Simulation summary

compound & space group & case & experiment & functional & remark & atomic volume [A^3/atom] \\
\hline
F14 Nb1 Sr2 Ta1 & Pm & -0.75% biaxial strain in the (001) plane & - & DFT-r2SCAN & - & 13.0 \\
CaIn2P2 & R-3m & - & CaIn2P2 (P63/mmc): volume = 24.39 Å³/atom (90 K, diffraction) & PET-OMat-S+D3(BJ) (machine-learned potential) & - & 24.3 \\
barium molybdate (BaMoO4) & P2_1/m & - & BaMoO4 (I41/a): volume = 16.67 Å³/atom (298 K, diffraction) & DFT-PBEsol & - & 16.9 \\
Ge1 O2 Sr1 & Pmmn & - & - & DFT-r2SCAN & - & 19.5 \\
Cr1 V5 & P4/mmm & - & - & PET-OMat-S (machine-learned potential) & - & 13.1 \\
Bi1 Cs2 I6 In1 & R-3 & - & - & DFT-PBEsol & - & 47.0 \\
H1 K1 Sn1 & P2_1/m & - & - & DFT-PBEsol & - & 26.3 \\
magnesium cyanamide (MgCN2) & P6_3/mmc & - & - & DFT-HSE06 & - & 10.9 \\
Au2 In1 Sn3 & P-6m2 & - & - & DFT-HSE06 & doubtful: it relaxed to a cell whose proportions differ from the given one's by over 8% & 24.2 \\
Ga1 Hf2 Sb3 & P-4m2 & at 6 GPa & - & vdW-DF3-opt2 & - & 20.9 \\
Pb2 S1 Se1 & C2/m & -1% biaxial strain in the (001) plane & - & DFT-r2SCAN & - & 27.7 \\
bismuth selenoiodide (BiSeI) & P6_3mc & - & BiSeI (Pnma): volume = 32.34 Å³/atom (293 K, diffraction) & rVV10 & - & 35.4 \\
Ca1 Mn1 O8 S2 & C2/m & - & - & LDA+U & - & 12.1 \\
Hf1 S1 Se1 & P3m1 & at 0.5 GPa & - & r2SCAN+D3(BJ) & - & 23.4 \\
Si1 Zn2 & Fm-3m & - & - & OFR2 & - & 16.4 \\
Al1 Br2 I1 & P-1 & at 2 GPa & - & r2SCAN+D3(BJ) & - & 30.9 \\
Ga1 In4 N2 Sb3 & R3m & - & - & MS0 & - & 25.1 \\
Be1 Te2 Zn1 & R3m & - & - & PET-OMAD-S (machine-learned potential) & - & 25.0 \\
Ga4P3As & Amm2 & - & - & PET-MAD-S 1.6 (machine-learned potential) & - & 20.8 \\
calcium metatantalate (CaTa2O6) & P4/mmm & - & CaTa2O6 (Pnma): volume = 12.41 Å³/atom (diffraction) & DFT-r2SCAN & - & 13.4 \\
Al1 Ga1 N2 & R3m & +1% biaxial strain in the (0001) plane & - & SCAN & - & 11.0 \\
Mg2 P2 Sr1 & I4/mmm & - & - & DFT-HSE06 & - & 22.5 \\
Ge4 Se6 Sn1 & C2/m & - & - & DFT-HSE06 & - & 25.4 \\
In2 Li1 Rh1 & Fm-3m & - & - & GAM & - & 17.8 \\